{"compound": "Cu2RhI6", "space_group": "R-3", "method": "optB88-vdW+U", "DOS within ~0.2 eV of EF [states/eV per atom]": 1.052}
{"compound": "MgRh2Zn3Si2", "space_group": "P3m1", "method": "HSE", "DOS within ~0.2 eV of EF [states/eV per atom]": 0.156}
{"compound": "cubic AlCZr3", "space_group": "Pm-3m, no. 221", "method": "r²SCAN", "lattice constant a [Å]": 4.519, "density [g/cc]": 5.627, "mean nearest-neighbour distance [Å]": 2.446, "shortest bond length from Zr to its first coordination sphere [Å]": 2.259, "maximum distance from Zr to its first-shell neighbors [Å]": 2.259}
{"compound": "triclinic Cl3Ga", "space_group": "P-1, no. 2", "system": "pressurized to 2 GPa", "method": "rev-vdW-DF2", "V/N [A^3/atom]": 23.4, "expt.": "Cl3Ga (C2/m) at ambient pressure: volume = 29.31 Å³/atom (diffraction)"}
{"compound": "IrCuO4", "space_group": "Cmmm", "method": "r²SCAN", "V/N [A^3/atom]": 10.2}
{"compound": "orthorhombic Al2CoO8Se", "space_group": "Cmmm, no. 65", "method": "MS1", "remark": "doubtful: it includes the strain energy of another functional's geometry", "ΔHf [eV/atom]": -1.80}
{"compound": "tetragonal H5Na2Sc", "space_group": "P4/mmm, no. 123", "method": "r2SCAN0", "V/N [A^3/atom]": 15.9}
{"compound": "monoclinic O7PbTi3", "space_group": "P21/m, no. 11", "system": "ε_[100] = -1%, uniaxial", "method": "GGA-PBEsol", "V/N [A^3/atom]": 12.0}
{"compound": "CsCl-type AlIr", "system": "pressurized to 8 GPa", "method": "revTPSS", "V/N [A^3/atom]": 13.0}
{"compound": "CrS2", "space_group": "Fmm2", "method": "rev-vdW-DF2+SOC", "theoretical lowest direct bandgap [eV]": 0.914}
{"compound": "tetragonal Cd4GeSTe4", "space_group": "I4mm, no. 107", "method": "GGA-PBEsol", "DOS within ~0.2 eV of EF [states/eV per atom]": 0.292}
{"compound": "rhombohedral CaCu2Ga", "space_group": "R-3m, no. 166", "system": "lattice fixed to that of CaCu2Al", "method": "WC", "DOS within ~0.2 eV of EF [states/eV per atom]": 0.434, "mean magnitude of the group velocity on the Fermi surface [10⁵ m/s]": 7.163}
{"compound": "monoclinic Cl6Cr2Mg", "space_group": "C2/m, no. 12", "method": "r2SCAN+rVV10", "ΔHf [eV/atom]": -1.68}
{"compound": "tetragonal Al2InRu12", "space_group": "I4/m, no. 87", "method": "PET-OMat-S (machine-learned potential)", "ΔHf [eV/atom]": 0.02}
{"compound": "cubic GeO3Zr", "space_group": "Pm-3m, no. 221", "method": "rev-vdW-DF2+U", "theoretical E_gap [eV]": 1.39}
{"compound": "orthorhombic AlZnZr2", "space_group": "Pmmm, no. 47", "method": "GAM", "DOS within ~0.2 eV of EF [states/eV per atom]": 0.786, "mean magnitude of the group velocity on the Fermi surface [10⁵ m/s]": 2.890, "Voigt–Reuss–Hill shear modulus [GPa]": 54.68, "polycrystalline Young's modulus (Hill) [GPa]": 140.4, "ν_VRH": 0.284, "longitudinal wave speed cL in a polycrystal [km/s]": 5.493}
{"compound": "PtN2", "space_group": "Pa-3", "system": "-1.5% biaxial strain in the (111) plane, other dimensions held", "method": "PET-MAD-S 1.6 (machine-learned potential)", "strain energy [meV per atom]": 8.944, "average in-plane stress (σxx + σyy)/2 (tensile > 0) [GPa]": -10.57}
{"compound": "tetragonal Cu2LuO2ScSe2", "space_group": "P4mm, no. 99", "method": "TASK", "remark": "doubtful", "mh* (harmonic average over directions) [m_0]": 0.745}
{"compound": "orthorhombic CoGeV", "space_group": "Pnma, no. 62", "system": "ε_biax = -2.4% in the (001) plane", "method": "r²SCAN", "lattice constant a [Å]": 5.879, "lattice constant b [Å]": 3.544, "lattice parameter c [Å]": 7.052, "density [g/cc]": 8.250, "mean nearest-neighbour distance [Å]": 2.352, "shortest bond length from Co to its first coordination sphere [Å]": 2.281}
{"compound": "orthorhombic Cd3SSe4Zn2", "space_group": "Imm2, no. 44", "method": "TASK", "mh* (harmonic average over directions) [m_0]": 0.354}
{"compound": "orthorhombic Ir2Ni", "space_group": "Cmcm, no. 63", "method": "r²SCAN", "V/N [A^3/atom]": 13.1}
{"compound": "cubic CrCu2Pd", "space_group": "Fm-3m, no. 225", "method": "LDA (VWN)", "remark": "not the ground state", "magnetization M [μB/atom]": 0.96}
{"compound": "monoclinic AgCuSb6Si4", "space_group": "Cm, no. 8", "method": "SG4", "DOS within ~0.4 eV of EF [states/eV per atom]": 0.207}
{"compound": "tetragonal AgBaGa3", "space_group": "I4mm, no. 107", "system": "[001]–[100] shear strain: +1.12%", "method": "AM05", "DOS within ~0.2 eV of EF [states/eV per atom]": 0.416}
{"compound": "NbSn2SSe5", "space_group": "P3m1", "system": "at 1.5 GPa", "method": "r2SCAN+D3(BJ)", "relative volume variation [%]": -4.033}
{"compound": "tetragonal AlIrO4", "space_group": "I41md, no. 109", "system": "ε_[110] = +2%, uniaxial", "method": "r²SCAN", "lattice constant a [Å]": 6.294, "lattice parameter c [Å]": 5.965, "density [g/cc]": 7.965, "mean nearest-neighbour distance [Å]": 1.893, "shortest bond length from Ir to its first coordination sphere [Å]": 1.925, "maximum distance from Ir to its first-shell neighbors [Å]": 1.981}
{"compound": "C10H14O4Pt", "space_group": "P-1", "system": "at 2 GPa", "method": "rVV10", "remark": "doubtful: two programs disagree under rVV10", "mh* (harmonic average over directions) [m_0]": 1.740}
{"compound": "orthorhombic MnPt6Zn5", "space_group": "Immm, no. 71", "method": "HSE12", "remark": "not the ground state", "magnetization M [μB/atom]": 0.39}
{"compound": "TaC", "space_group": "Cmcm", "system": "on the lattice of TaB", "method": "AM05", "theoretical E_gap [eV]": 0.00}
{"compound": "tetragonal Mg2N4SiSn", "space_group": "I-4, no. 82", "system": "ε_biax = -4.5% in the (001) plane", "method": "PBEsol+D3", "theoretical E_gap [eV]": 2.36}
{"compound": "tetragonal FeIr4La2Pb3", "space_group": "P-4m2, no. 115", "method": "r²SCAN", "frequency of the lowest Γ-point optical mode (negative values denote imaginary frequencies) [cm^-1]": -51.74}
{"compound": "orthorhombic Al7As3N3Sb", "space_group": "Imm2, no. 44", "method": "GGA-PBEsol", "theoretical E_gap [eV]": 0.00}